First-principles data

Calculations on Co2RhNi2Al5 (Amm2) (-1% biaxial strain in the (010) plane) with PET-OMat-S (machine-learned potential) yield a volume per atom of 12.1 Å³ per atom.
Calculations on Zr<sub>3</sub>S<sub>2</sub>Se<sub>2</sub>Te<sub>2</sub> (P3m1) (21% unlike-species pairs, P3m1 ordering) with HSE06+D3(BJ) (remark: doubtful: a label or description may not fit the structure that was computed) yield a computed band gap E<sub>g</sub> of 0.44 eV.
Calculations on AgCo<sub>2</sub>AlTe<sub>4</sub> (I-42m) with r2SCAN+rVV10 (remark: not the ground state; doubtful) yield a heat of formation of 0.04 eV per atom.
With DFT-PBEsol, we obtain for Fe5In2Si (Fmmm) (remark: not the ground state) a computed band gap E<sub>g</sub> of 0.00 eV.
With DFT-r2SCAN, we obtain for Al<sub>2</sub>B<sub>4</sub>As<sub>3</sub>PSb<sub>2</sub> (Cm) (uniaxial strain ∥ [010]: +1.5%) an average electron effective mass of 0.16 m_0.
With MACE-MPA-0 (machine-learned potential), we obtain for AgInTe<sub>2</sub> (silver indium ditelluride) (P-4m2) a volume per atom of 35.1 Å³ per atom. When AgInTe2 (I-42d) is measured, the volume is 33.02 Å³/atom (diffraction).
Calculations on Ag<sub>2</sub>HgSiS<sub>3</sub>Te (Cm) (-2% isotropic strain within the (010) plane) with DFT-HSE06 yield a lattice constant a of 8.080 angstrom, a unit-cell edge length b of 8.225 angstrom, a cell parameter along the c axis of 7.005 angstrom, a ρ<sub>calc</sub> of 5.734 g/cm³, an average distance from each atom to its closest neighbor of 2.327 angstrom and a distance from silicon to the closest atom in its first coordination shell of 2.121 angstrom.
With PET-OMAD-S (machine-learned potential), we obtain for Mg7Se5Te2 (R3m) a bulk modulus B<sub>0</sub> of 42 GPa.
Calculations on Ge<sub>4</sub>Sn<sub>2</sub>STe<sub>5</sub> (P3m1) with DFT-r2SCAN yield a frequency of the lowest Γ-point optical mode (negative values denote imaginary frequencies) of 26.62 cm-1.
With MACE-MPA-0 (machine-learned potential), we obtain for ordered HTa<sub>0.5</sub>Nb<sub>0.5</sub>O<sub>3</sub> (R3) a frequency of the lowest Γ-point optical mode (negative values denote imaginary frequencies) of -1339 cm-1.
Calculations on Zr<sub>2</sub>Au<sub>2</sub>C (R-3m) (with the lattice vectors of Ti<sub>2</sub>Au<sub>2</sub>C) with DFT-PBEsol yield a N(E) within ~0.2 eV of E<sub>F</sub> of 0.339 states/eV per atom, a Hill-averaged shear modulus G<sub>H</sub> of 94.79 GPa, a Hill-averaged Young's modulus of 256.3 GPa, an elastic stiffness constant C<sub>11</sub> of 365.2 GPa, an elastic stiffness constant C<sub>12</sub> of 203.1 GPa and an elastic stiffness constant C<sub>13</sub> of 251.6 GPa.
With rigid-ion Morse (force field), we obtain for MgZn3O4 (Pmc21) (+4.5% shear strain between [010] and [001]) a strain energy of 3.118 meV per atom and a shear stress of 1.891 GPa.
Calculations on ordered BeBr<sub>1.5</sub>I<sub>0.5</sub> (Cm) (with the lattice vectors of Be<sub>2</sub>Cl<sub>3</sub>I) with HSE06+BSE yield a lowest direct exciton binding energy of 1.053 eV, a lowest optically allowed excitonic transition energy of 5.322 eV and a n(589 nm) with excitonic effects of 2.000.
With DFT-PBEsol, we obtain for Sc<sub>2</sub>In<sub>3</sub>YSb<sub>6</sub> (P3m1) a N(E) within ~0.4 eV of E<sub>F</sub> of 0.488 states/eV per atom.
With MACE-MPA-0 (machine-learned potential), we obtain for Ru<sub>2</sub>CoAl<sub>3</sub> (P4/mmm) a frequency of the lowest Γ-point optical mode (negative values denote imaginary frequencies) of 119.4 cm-1.
With DFT-PBEsol, we obtain for YbAu3B2 (P6/mmm) a volume per atom of 15.0 Å³ per atom.